We ran a learned potential, on a structure that the potential relaxed and DFT didn't on Pt4Ge3P in Pm, no. 6 and found that its volume by a learned potential, on a structure that it relaxed and DFT didn't is 15.83 Å³ per atom, its formation energy by a learned potential, on a structure that it relaxed and DFT didn't is -0.391 eV per atom and its energy above rivals by a learned potential, on a structure that it relaxed and DFT didn't is 120 meV per atom. We ran a learned potential, on a structure that the potential relaxed and DFT didn't on Ba2ScBO5 in Pnma and found that its volume by a learned potential, on a structure that it relaxed and DFT didn't is 13.77 Å³ per atom, its formation energy by a learned potential, on a structure that it relaxed and DFT didn't is -3.333 eV per atom and its energy above rivals by a learned potential, on a structure that it relaxed and DFT didn't is 34 meV per atom. When Li5AlO4 in P-42c, no. 112 is calculated with a learned potential, on a structure that the potential relaxed and DFT didn't, the volume by a learned potential, on a structure that it relaxed and DFT didn't is 9.14 Å³ per atom, the formation energy by a learned potential, on a structure that it relaxed and DFT didn't is -2.462 eV per atom and the energy above rivals by a learned potential, on a structure that it relaxed and DFT didn't is 56 meV per atom. Experimentally, Li5AlO4 (Pmmn) has a volume of 9.35 Å³/atom (diffraction). We ran a learned potential, on a structure that the potential relaxed and DFT didn't on KBi2CuTe4 in R3m and found that its volume by a learned potential, on a structure that it relaxed and DFT didn't is 32.43 Å³ per atom, its formation energy by a learned potential, on a structure that it relaxed and DFT didn't is -0.348 eV per atom and its energy above rivals by a learned potential, on a structure that it relaxed and DFT didn't is 45 meV per atom. When Nb4Ni5Ge5 in I-4, no. 82 is calculated with a learned potential, on a structure that the potential relaxed and DFT didn't, the volume by a learned potential, on a structure that it relaxed and DFT didn't is 16.13 Å³ per atom, the formation energy by a learned potential, on a structure that it relaxed and DFT didn't is -0.321 eV per atom and the energy above rivals by a learned potential, on a structure that it relaxed and DFT didn't is 201 meV per atom. When CsCuMoSe4 in I-4, no. 82 is calculated with a learned potential, on a structure that the potential relaxed and DFT didn't, the volume by a learned potential, on a structure that it relaxed and DFT didn't is 27.89 Å³ per atom, the formation energy by a learned potential, on a structure that it relaxed and DFT didn't is -0.684 eV per atom and the energy above rivals by a learned potential, on a structure that it relaxed and DFT didn't is 59 meV per atom. We ran a learned potential, on a structure that the potential relaxed and DFT didn't on Au2NbSbTe4 in I4/mcm, no. 140 and found that its volume by a learned potential, on a structure that it relaxed and DFT didn't is 24.83 Å³ per atom, its formation energy by a learned potential, on a structure that it relaxed and DFT didn't is -0.080 eV per atom and its energy above rivals by a learned potential, on a structure that it relaxed and DFT didn't is 186 meV per atom. When Mg10Pd11Au2 in I4/mmm is calculated with a learned potential, on a structure that the potential relaxed and DFT didn't, the volume by a learned potential, on a structure that it relaxed and DFT didn't is 15.40 Å³ per atom, the formation energy by a learned potential, on a structure that it relaxed and DFT didn't is -0.678 eV per atom and the energy above rivals by a learned potential, on a structure that it relaxed and DFT didn't is 34 meV per atom. When CsZr2Ti2N5 in R-3m, no. 166 is calculated with a learned potential, on a structure that the potential relaxed and DFT didn't, the volume by a learned potential, on a structure that it relaxed and DFT didn't is 12.64 Å³ per atom, the formation energy by a learned potential, on a structure that it relaxed and DFT didn't is -1.380 eV per atom and the energy above rivals by a learned potential, on a structure that it relaxed and DFT didn't is 133 meV per atom. When Os2AlSi2 in I4/mmm, no. 139 is calculated with a learned potential, on a structure that the potential relaxed and DFT didn't, the volume by a learned potential, on a structure that it relaxed and DFT didn't is 13.15 Å³ per atom, the formation energy by a learned potential, on a structure that it relaxed and DFT didn't is -0.354 eV per atom and the energy above rivals by a learned potential, on a structure that it relaxed and DFT didn't is 102 meV per atom. When Li4Cr2O5 in P2_1/m, no. 11 is calculated with a learned potential, on a structure that the potential relaxed and DFT didn't, the volume by a learned potential, on a structure that it relaxed and DFT didn't is 8.37 Å³ per atom, the formation energy by a learned potential, on a structure that it relaxed and DFT didn't is -2.285 eV per atom and the energy above rivals by a learned potential, on a structure that it relaxed and DFT didn't is 28 meV per atom. We ran a learned potential, on a structure that the potential relaxed and DFT didn't on Ni3AlSi2 in Cmcm and found that its volume by a learned potential, on a structure that it relaxed and DFT didn't is 11.21 Å³ per atom, its formation energy by a learned potential, on a structure that it relaxed and DFT didn't is -0.455 eV per atom and its energy above rivals by a learned potential, on a structure that it relaxed and DFT didn't is 94 meV per atom.